Simulation summary

Compound & Symmetry & System & expt. & Method & Result \\
\hline
tantalum vanadium germanide (TaVGe) & P-62m, no. 189 & - & - & hybrid DFT (HSE06) & calculated bandgap energy 0.0 eV \\
zinc-blende beryllium sulfide & - & - & band gap 5.5 eV & hybrid DFT (HSE06) & calculated bandgap energy 4.2 eV \\
In3GaTeS3 & Pm, no. 6 & - & - & DFT (PBEsol) & formation enthalpy -0.4 eV atom⁻¹ \\
Zr8AgAuIn2 & C2/m & +3% biaxial strain in the (001) plane & - & OFR2 & volume 22 Å³/atom \\
scandium tin tantalum oxide (ScSn2TaO6) & Amm2, no. 38 & - & - & PET-OMAD-S (machine-learned potential) & bulk modulus K 113 GPa \\
LiAlSe2 & R-3m & - & - & PET-OMat-S (machine-learned potential) & bulk modulus K 48 GPa \\
In2S3 & C2/m & - & - & PET-OMAD-S (machine-learned potential) & shear modulus (VRH average) 30.12 GPa; Young's modulus (Voigt–Reuss–Hill average) 73.22 GPa; isotropic Poisson ratio (VRH) 0.215; polycrystalline P-wave velocity 4.176 km s⁻¹; S-wave velocity of the polycrystalline material 2.515 km s⁻¹; Debye temperature from elastic wave velocities 292.4 K \\
CoNiCuAl3 & P3m1 & - & - & r2SCAN+rVV10 & formation enthalpy -0.5 eV atom⁻¹ \\
ilmenite zinc metastannate & - & - & - & DFT (PBEsol) & ε(0) 15 \\
NiAs-type SnCu & - & [0001], [11-20] shear strain component = +4.5% & - & PET-OMAD-S (machine-learned potential) & lowest zone-centre optic mode frequency (negative when imaginary) 105.4 1/cm \\
cubic lanthanum dihydride & - & +3% equibiaxial strain in (110) & unstrained LaH2 (Fm-3m): volume 15.09 Å³/atom (diffraction) & PET-OMat-S (machine-learned potential) & volume 16 Å³/atom \\
Al2BiSbO8 & Cmmm & - & - & MACE-MPA-0 (machine-learned potential) & shear modulus (VRH average) 101.7 GPa; Young's modulus (Voigt–Reuss–Hill average) 258.5 GPa; isotropic Poisson ratio (VRH) 0.271; polycrystalline P-wave velocity 7.125 km s⁻¹; S-wave velocity of the polycrystalline material 3.994 km s⁻¹; Debye temperature from elastic wave velocities 592.8 K \\